Calculations on tetragonal perovskite PTO (biaxially strained by +1% in the (001) plane) with DFT (r2SCAN) yield a calculated band gap of 2.12 eV.
With DFT-PBE, we obtain for rhombohedral Co₃NiSi₄ [R3] (biaxially strained by +1.5% in the (0001) plane) a volume of 11.2 Å³/atom.
With PW91, we obtain for CuAu-ordered Ga2AsP [P-4m2] a hole mass (harmonic mean over directions) of 0.118 m_e.
Calculations on tetragonal Ga₄AlP₅ [I-4] with DFT-PBEsol yield a hole mass (harmonic mean over directions) of 0.236 m_e.
With DFT-PBEsol, we obtain for cubic cupric oxide [F-43m] a volume of 11.0 Å³/atom. As measured, CuO (C2/c) has a volume of 10.13 Å³/atom (diffraction).
With DFT-PBEsol, we obtain for orthorhombic hafnium disilicide [Fddd] a volume of 15.8 Å³/atom. In experiments on HfSi2 (Cmcm), the volume is 16.23 Å³/atom (diffraction).
With PET-OMAD-S (machine-learned potential), we obtain for tetragonal PbCdSe₂ [P4/mmm] an elastic constant C44 of 15.06 GPa, a Poisson's ratio (Hill average) of 0.303, a longitudinal speed of sound in a polycrystal of 3.392 km/s, a transverse speed of sound in a polycrystal of 1.802 km/s and an elastic Debye temperature of 203.7 K.
With PBEsol+SOC, we obtain for L12 Pt₃In [Pm-3m] a density of states within about 0.2 eV of the Fermi level of 0.697 states/eV per atom and a mean Fermi velocity of 3.461 10⁵ m/s.